Computed values

GeV2O6 (P-1), temperature: 300 by DFT-HSE06 (remark: without scattering by spins) → lattice thermal conductivity along the most conductive direction at 300 K from the Boltzmann transport equation with HSE06 19.24 W/(m K), average lattice thermal conductivity without isotope scattering at 300 K from the Boltzmann transport equation using HSE06 12.85 W/(m K), 300 K lattice thermal conductivity (LTC) along a from the Peierls–Boltzmann equation using HSE06 18.84 W/(m K), lattice thermal conductivity along the b axis at 300 K from the Boltzmann transport equation with HSE06 9.08 W/(m K), κL,c (300 K, BTE, HSE06) 10.60 W/(m K)
orthorhombic CuLa₂RbS₄ (Cmcm), temperature: 300 by DFT-HSE06 → lattice thermal conductivity along the most conductive direction at 300 K from the Boltzmann transport equation with HSE06 2.16 W/(m K), average lattice thermal conductivity without isotope scattering at 300 K from the Boltzmann transport equation using HSE06 1.69 W/(m K), relative contribution of four-phonon processes to the scattering of heat-carrying modes at 300 K, from the Boltzmann transport equation with HSE06 16.2 %, HSE06 BTE mean free path Λ50 at 50% thermal conductivity accumulation at 300 K 27.9 nm, 300 K lattice thermal conductivity (LTC) along a from the Peierls–Boltzmann equation using HSE06 2.16 W/(m K), lattice thermal conductivity along the b axis at 300 K from the Boltzmann transport equation with HSE06 1.39 W/(m K)
orthorhombic ZrLa₂S₅ (Pnma), temperature: 300 by DFT-HSE06 → lattice thermal conductivity along the most conductive direction at 300 K from the Boltzmann transport equation with HSE06 2.70 W/(m K), average lattice thermal conductivity without isotope scattering at 300 K from the Boltzmann transport equation using HSE06 2.21 W/(m K), relative contribution of four-phonon processes to the scattering of heat-carrying modes at 300 K, from the Boltzmann transport equation with HSE06 9.2 %, HSE06 BTE mean free path Λ50 at 50% thermal conductivity accumulation at 300 K 29.8 nm, 300 K lattice thermal conductivity (LTC) along a from the Peierls–Boltzmann equation using HSE06 1.68 W/(m K), lattice thermal conductivity along the b axis at 300 K from the Boltzmann transport equation with HSE06 2.70 W/(m K)
triclinic V₄ZnCu₃O₁₄ (P1), temperature: 300 by DFT-HSE06 (remark: without scattering by spins) → lattice thermal conductivity along the most conductive direction at 300 K from the Boltzmann transport equation with HSE06 2.31 W/(m K), average lattice thermal conductivity without isotope scattering at 300 K from the Boltzmann transport equation using HSE06 1.79 W/(m K), 300 K lattice thermal conductivity (LTC) along a from the Peierls–Boltzmann equation using HSE06 1.73 W/(m K), lattice thermal conductivity along the b axis at 300 K from the Boltzmann transport equation with HSE06 1.63 W/(m K), κL,c (300 K, BTE, HSE06) 2.29 W/(m K)
monoclinic NbCuO₃ (C2/m) by DFT-HSE06 → lattice thermal conductivity along the most conductive direction at 300 K from the Boltzmann transport equation with HSE06 4.25 W/(m K)
zinc-blende gallium(III) antimonide (F4̄3m), temperature: 300 by DFT-HSE06 → lattice thermal conductivity along the most conductive direction at 300 K from the Boltzmann transport equation with HSE06 39.48 W/(m K), average lattice thermal conductivity without isotope scattering at 300 K from the Boltzmann transport equation using HSE06 40.44 W/(m K), relative contribution of four-phonon processes to the scattering of heat-carrying modes at 300 K, from the Boltzmann transport equation with HSE06 20.3 %, HSE06 BTE mean free path Λ50 at 50% thermal conductivity accumulation at 300 K 675.3 nm, 300 K lattice thermal conductivity (LTC) along a from the Peierls–Boltzmann equation using HSE06 39.48 W/(m K), lattice thermal conductivity along the b axis at 300 K from the Boltzmann transport equation with HSE06 39.48 W/(m K) [experiment: thermal conductivity 40 W/(m K) (300 K)]
calcite-type scandium orthoborate, temperature: 300 by DFT-HSE06 → lattice thermal conductivity along the most conductive direction at 300 K from the Boltzmann transport equation with HSE06 18.81 W/(m K), average lattice thermal conductivity without isotope scattering at 300 K from the Boltzmann transport equation using HSE06 18.66 W/(m K), relative contribution of four-phonon processes to the scattering of heat-carrying modes at 300 K, from the Boltzmann transport equation with HSE06 4.7 %, HSE06 BTE mean free path Λ50 at 50% thermal conductivity accumulation at 300 K 31.9 nm, 300 K lattice thermal conductivity (LTC) along a from the Peierls–Boltzmann equation using HSE06 18.81 W/(m K), lattice thermal conductivity along the b axis at 300 K from the Boltzmann transport equation with HSE06 18.81 W/(m K) [experiment: thermal conductivity 23 W/(m K) (along c, 300 K, absolute steady-state longitudinal heat flow)]
tetragonal SnGa₂MgN₄ (I4̄2m) by DFT-HSE06 → lattice thermal conductivity along the most conductive direction at 300 K from the Boltzmann transport equation with HSE06 72.67 W/(m K)
ZnInGaO4 (R3m), temperature: 300 by DFT-HSE06 → lattice thermal conductivity along the most conductive direction at 300 K from the Boltzmann transport equation with HSE06 25.33 W/(m K), average lattice thermal conductivity without isotope scattering at 300 K from the Boltzmann transport equation using HSE06 23.20 W/(m K), relative contribution of four-phonon processes to the scattering of heat-carrying modes at 300 K, from the Boltzmann transport equation with HSE06 5.1 %, HSE06 BTE mean free path Λ50 at 50% thermal conductivity accumulation at 300 K 132.5 nm, 300 K lattice thermal conductivity (LTC) along a from the Peierls–Boltzmann equation using HSE06 25.33 W/(m K), lattice thermal conductivity along the b axis at 300 K from the Boltzmann transport equation with HSE06 25.33 W/(m K)
monoclinic Be₂MgTe₃ (Cc), temperature: 300 by DFT-HSE06 → lattice thermal conductivity along the most conductive direction at 300 K from the Boltzmann transport equation with HSE06 16.71 W/(m K), average lattice thermal conductivity without isotope scattering at 300 K from the Boltzmann transport equation using HSE06 18.65 W/(m K), relative contribution of four-phonon processes to the scattering of heat-carrying modes at 300 K, from the Boltzmann transport equation with HSE06 10.3 %, HSE06 BTE mean free path Λ50 at 50% thermal conductivity accumulation at 300 K 133.5 nm, 300 K lattice thermal conductivity (LTC) along a from the Peierls–Boltzmann equation using HSE06 16.71 W/(m K), lattice thermal conductivity along the b axis at 300 K from the Boltzmann transport equation with HSE06 15.36 W/(m K)
orthorhombic BaAlO₄B (Cccm) by DFT-HSE06 → lattice thermal conductivity along the most conductive direction at 300 K from the Boltzmann transport equation with HSE06 3.77 W/(m K)
chalcopyrite CdSiAs2 (I-42d) by DFT-HSE06 → lattice thermal conductivity along the most conductive direction at 300 K from the Boltzmann transport equation with HSE06 8.71 W/(m K)
MgZn2Te3 (Imm2), temperature: 300 by DFT-HSE06 → lattice thermal conductivity along the most conductive direction at 300 K from the Boltzmann transport equation with HSE06 14.23 W/(m K), average lattice thermal conductivity without isotope scattering at 300 K from the Boltzmann transport equation using HSE06 13.93 W/(m K), relative contribution of four-phonon processes to the scattering of heat-carrying modes at 300 K, from the Boltzmann transport equation with HSE06 19.7 %, HSE06 BTE mean free path Λ50 at 50% thermal conductivity accumulation at 300 K 427.1 nm, 300 K lattice thermal conductivity (LTC) along a from the Peierls–Boltzmann equation using HSE06 14.23 W/(m K), lattice thermal conductivity along the b axis at 300 K from the Boltzmann transport equation with HSE06 13.22 W/(m K)
Sc4Hf3O12 (P-1) by DFT-HSE06 → lattice thermal conductivity along the most conductive direction at 300 K from the Boltzmann transport equation with HSE06 3.45 W/(m K)
cubic TiCa₆O₈ (Fm3̄m) by DFT-HSE06 → lattice thermal conductivity along the most conductive direction at 300 K from the Boltzmann transport equation with HSE06 7.55 W/(m K)
triclinic SrZnFeP₂O₈ (P1̄), temperature: 300 by DFT-HSE06 (remark: without scattering by spins) → lattice thermal conductivity along the most conductive direction at 300 K from the Boltzmann transport equation with HSE06 2.42 W/(m K), average lattice thermal conductivity without isotope scattering at 300 K from the Boltzmann transport equation using HSE06 2.12 W/(m K), 300 K lattice thermal conductivity (LTC) along a from the Peierls–Boltzmann equation using HSE06 2.37 W/(m K), lattice thermal conductivity along the b axis at 300 K from the Boltzmann transport equation with HSE06 2.06 W/(m K), κL,c (300 K, BTE, HSE06) 2.00 W/(m K)
hexagonal Mg₂Ge₃O₈ (P6₃mc) by DFT-HSE06 → lattice thermal conductivity along the most conductive direction at 300 K from the Boltzmann transport equation with HSE06 15.71 W/(m K)
orthorhombic ZnMg₂O₃ (Immm), temperature: 300 by DFT-HSE06 → lattice thermal conductivity along the most conductive direction at 300 K from the Boltzmann transport equation with HSE06 18.81 W/(m K), average lattice thermal conductivity without isotope scattering at 300 K from the Boltzmann transport equation using HSE06 17.08 W/(m K), relative contribution of four-phonon processes to the scattering of heat-carrying modes at 300 K, from the Boltzmann transport equation with HSE06 9.7 %, HSE06 BTE mean free path Λ50 at 50% thermal conductivity accumulation at 300 K 195.7 nm, 300 K lattice thermal conductivity (LTC) along a from the Peierls–Boltzmann equation using HSE06 18.81 W/(m K), lattice thermal conductivity along the b axis at 300 K from the Boltzmann transport equation with HSE06 15.15 W/(m K)
chalcopyrite silver aluminum ditelluride, temperature: 300 by DFT-HSE06 → lattice thermal conductivity along the most conductive direction at 300 K from the Boltzmann transport equation with HSE06 2.00 W/(m K), average lattice thermal conductivity without isotope scattering at 300 K from the Boltzmann transport equation using HSE06 1.97 W/(m K), relative contribution of four-phonon processes to the scattering of heat-carrying modes at 300 K, from the Boltzmann transport equation with HSE06 22.0 %, HSE06 BTE mean free path Λ50 at 50% thermal conductivity accumulation at 300 K 89.2 nm, 300 K lattice thermal conductivity (LTC) along a from the Peierls–Boltzmann equation using HSE06 2.00 W/(m K), lattice thermal conductivity along the b axis at 300 K from the Boltzmann transport equation with HSE06 2.00 W/(m K)
TlGe3SbTe5 (R3m), temperature: 300 by DFT-HSE06 → lattice thermal conductivity along the most conductive direction at 300 K from the Boltzmann transport equation with HSE06 0.92 W/(m K), average lattice thermal conductivity without isotope scattering at 300 K from the Boltzmann transport equation using HSE06 0.74 W/(m K), relative contribution of four-phonon processes to the scattering of heat-carrying modes at 300 K, from the Boltzmann transport equation with HSE06 16.2 %, HSE06 BTE mean free path Λ50 at 50% thermal conductivity accumulation at 300 K 3.4 nm, 300 K lattice thermal conductivity (LTC) along a from the Peierls–Boltzmann equation using HSE06 0.92 W/(m K), lattice thermal conductivity along the b axis at 300 K from the Boltzmann transport equation with HSE06 0.92 W/(m K)
zinc-blende BePo (F-43m) by DFT-HSE06 → lattice thermal conductivity along the most conductive direction at 300 K from the Boltzmann transport equation with HSE06 57.27 W/(m K), increase in lattice thermal conductivity on isotopic purification at 300 K (HSE06) 0 %
trigonal ordered Hg₀.₅Cd₀.₅S (P3m1), temperature: 300 by DFT-HSE06 → lattice thermal conductivity along the most conductive direction at 300 K from the Boltzmann transport equation with HSE06 3.65 W/(m K), average lattice thermal conductivity without isotope scattering at 300 K from the Boltzmann transport equation using HSE06 3.34 W/(m K), relative contribution of four-phonon processes to the scattering of heat-carrying modes at 300 K, from the Boltzmann transport equation with HSE06 33.0 %, HSE06 BTE mean free path Λ50 at 50% thermal conductivity accumulation at 300 K 34.3 nm, 300 K lattice thermal conductivity (LTC) along a from the Peierls–Boltzmann equation using HSE06 3.65 W/(m K), lattice thermal conductivity along the b axis at 300 K from the Boltzmann transport equation with HSE06 3.65 W/(m K)
rhombohedral Zr₇Ba₂O₁₆ (R3̄), temperature: 300 by DFT-HSE06 → lattice thermal conductivity along the most conductive direction at 300 K from the Boltzmann transport equation with HSE06 5.69 W/(m K), average lattice thermal conductivity without isotope scattering at 300 K from the Boltzmann transport equation using HSE06 4.80 W/(m K), relative contribution of four-phonon processes to the scattering of heat-carrying modes at 300 K, from the Boltzmann transport equation with HSE06 3.9 %, HSE06 BTE mean free path Λ50 at 50% thermal conductivity accumulation at 300 K 33.8 nm, 300 K lattice thermal conductivity (LTC) along a from the Peierls–Boltzmann equation using HSE06 4.34 W/(m K), lattice thermal conductivity along the b axis at 300 K from the Boltzmann transport equation with HSE06 4.34 W/(m K)
orthorhombic In₂ZnCu₂S₅ (C222₁), temperature: 300 by DFT-HSE06 → lattice thermal conductivity along the most conductive direction at 300 K from the Boltzmann transport equation with HSE06 8.07 W/(m K), average lattice thermal conductivity without isotope scattering at 300 K from the Boltzmann transport equation using HSE06 7.69 W/(m K), relative contribution of four-phonon processes to the scattering of heat-carrying modes at 300 K, from the Boltzmann transport equation with HSE06 18.6 %, HSE06 BTE mean free path Λ50 at 50% thermal conductivity accumulation at 300 K 212.5 nm, 300 K lattice thermal conductivity (LTC) along a from the Peierls–Boltzmann equation using HSE06 7.73 W/(m K), lattice thermal conductivity along the b axis at 300 K from the Boltzmann transport equation with HSE06 7.16 W/(m K)